As measured, TiB (Pnma) has a volume of 10.67 Å³/atom (diffraction). According to DFT-PBEsol, B27-TiB has a mean atomic volume of 10.4 A^3/atom.
According to TM, BiPb$_2$Be$_2$Sb$_3$ (C2) (remark: doubtful: it includes the strain energy of another functional's geometry) has a ΔH$_f$ of 0.24 eV per atom.
At the DFT-PBEsol level, HgCu$_2$SiSeS$_2$Te (Cm) (uniaxially strained by -1.5% along [100], zero transverse strain) shows a lowest q = 0 optical phonon frequency ν$_{opt}$ (minus sign if imaginary) of 23.23 cm^-1.
According to OFR2, GaCuMg$_6$ (I4/mmm) has a mean atomic volume of 19.2 A^3/atom.
According to vdW-DF2, SnSi$_6$C (P$\bar{4}$2m) has a calculated electronic band gap of 0.00 eV.
According to SOGGA, yuanjiangite (SnAu) (remark: without LO-TO splitting) has a top zone-centre optical mode of 169 cm^-1.
According to SevenNet-0 (machine-learned potential), Ga$_3$MgSr (I$\bar{4}$m2) (in the SrMgAl$_3$ lattice) (remark: without LO-TO splitting) has a top zone-centre optical mode of 175 cm^-1.
According to PBEsol+DMFT, Fe$_3$CaSr$_2$Si$_6$ (C2/m) has a largest persistent d-electron local moment in the paramagnet of 0.309 Bohr magnetons, a largest instantaneous d-shell moment m$_{inst}$ of 1.689 Bohr magnetons and a quasiparticle mass enhancement 1/Z of 1.287.
At the hybrid DFT (HSE06) level, PdTi$_3$ (I4/mmm) shows a calculated electronic band gap of 0.00 eV.
At the PET-OMat-S (machine-learned potential) level, AlInMgSe$_4$ (I$\bar{4}$) shows a ΔH$_f$ of -0.87 eV per atom.
At the DFT-PBEsol level, Al$_3$Ni$_5$ (Cmmm) (+2% (100) biaxial strain) shows a lowest q = 0 optical phonon frequency ν$_{opt}$ (minus sign if imaginary) of 112.6 cm^-1.
At the hybrid DFT (HSE06) level, MoCrN (P4/nmm) (remark: without LO-TO splitting) shows a top zone-centre optical mode of 581 cm^-1.